DFT results

rSCAN predicts that cubic InAu$_{4}$As [F$\bar{4}$3m] (remark: doubtful: it includes the strain energy of another functional's geometry) has a formation energy of 0.1 eV atom⁻¹.
GW (G₀W₀@PBE) predicts that antifluorite dimagnesium carbide has a computed energy gap of 1.3 eV.
PBEsol gives cubic InHf$_{3}$N$_{4}$ [Pm$\bar{3}$m] a G$_{H}$ of 120.8 GPa, an isotropic Young's modulus in the Voigt–Reuss–Hill (VRH) scheme of 310.7 GPa, an elastic stiffness constant C$_{11}$ of 489.0 GPa, an elastic stiffness constant C$_{12}$ of 118.2 GPa, an elastic stiffness constant C$_{44}$ of 90.07 GPa and a polycrystalline Poisson's ratio ν (Hill average) of 0.286.
PET-OMat-S (machine-learned potential) predicts that TiYO3 [P3m1] (at 5 GPa) has an atomic volume of 12 Å^3/atom. Measurements on TiYO3 (Pnma) at ambient pressure find a volume of 11.55 Å³/atom (293 K, diffraction).
GW (G₀W₀@PBE) gives trigonal Ca$_{2}$SrF$_{6}$ [P$\bar{3}$m1] a computed E$_{g}$^dir of 10.58 eV.
PBEsol gives O3-TiNaO$_{2}$ [R$\bar{3}$m] a formation energy of -2.6 eV atom⁻¹.
HSE06@PBE gives trigonal SnHf$_{2}$O$_{6}$ [P$\bar{3}$m1] a computed energy gap of 4.1 eV.
PBE predicts that orthorhombic ZnSrOTe [Cmcm] has a computed energy gap of 0.7 eV.
PET-OMat-S (machine-learned potential) predicts that tetragonal Ni$_{2}$Pt$_{3}$Co$_{5}$ [P4/mmm] has an elastic stiffness constant C$_{44}$ of 132.1 GPa, a polycrystalline Poisson's ratio ν (Hill average) of 0.172, an isotropic aggregate V$_{P}$ of 4.402 km s⁻¹, an isotropic aggregate V$_{S}$ of 2.772 km s⁻¹ and a Debye temperature (elastic) of 392.2 K.
PBE0 gives MoW2O9 [Cmmm] (-1.5% uniaxial strain along [001]) a computed E$_{g}$^dir of 2.703 eV.
rSCAN predicts that trigonal PdTeSe [P3m1] (+1.5% biaxial strain in the (0001) plane) (remark: doubtful) has an average band velocity magnitude at E$_{F}$ of 5.895 10⁵ m/s.
PBE gives orthorhombic Ru$_{2}$SrBaO$_{6}$ [Imm2] an atomic volume of 13 Å^3/atom.
MACE-MPA-0 (machine-learned potential) gives tetragonal CuRuNb$_{2}$ [P4/mmm] an atomic volume of 16 Å^3/atom.
HSE06@PBE gives willemite-II silicon nitride (-1.5% biaxial strain in the (111) plane, other dimensions held) a computed E$_{g}$^dir of 5.719 eV. Measurements on unstrained Si3N4 (cubic spinel, Fd-3m) find a band gap of 4.8 eV (powder, soft X-ray absorption and emission spectroscopy).
r2SCAN predicts that a sheet of SnMgO2 (remark: doubtful) has a CBM depth below vacuum of 0.9 eV.
GFN1-xTB (tight binding) predicts that wurtzite gallium arsenide [P6$_{3}$mc] has an atomic volume of 24 Å^3/atom. Experiment gives GaAs (F-43m) a volume of 22.59 Å³/atom (diffraction).
GLLB-SC gives trigonal SnSi$_{7}$C$_{8}$ [P3m1] an electron effective mass of 0.40 m0.
HSE06@PBE predicts that KYHf2O6 [P4/mmm] has a computed E$_{g}$^dir of 5.256 eV.
LDA gives TiAsCl [P3m1] (remark: doubtful) an electron effective mass of 4.00 m0.
MACE-MPA-0 (machine-learned potential) predicts that W2CoAl5 [P4/mmm] has an atomic volume of 14 Å^3/atom.
revPBE+D3(BJ) predicts that rhombohedral GaKSTe [R3m] (remark: doubtful) has a hole conductivity effective mass (directional harmonic mean) of 1.102 m0.
PBEsol gives monoclinic In$_{2}$Cu$_{2}$S$_{3}$Se [C2] a shortest center-to-vertex distance in the In coordination polyhedron of 2.492 Å and a maximum first-shell In–neighbour separation r$_{max}$ of 2.589 Å.
vdW-DF-cx gives MnFeNi [P3m1] (+1.8% shear strain between [0001] and [1-100]) a density of states within about 0.2 eV of the Fermi energy of 1.320 states/eV per atom and an average band velocity magnitude at E$_{F}$ of 2.732 10⁵ m/s.
r2SCAN predicts that tetragonal Hf$_{5}$CN$_{4}$ [I4/m] has a cell parameter a of 7.181 Å, a c lattice constant of 4.527 Å, a density of 13.66 g/cm^3 and a mean nearest-neighbor separation of 2.252 Å.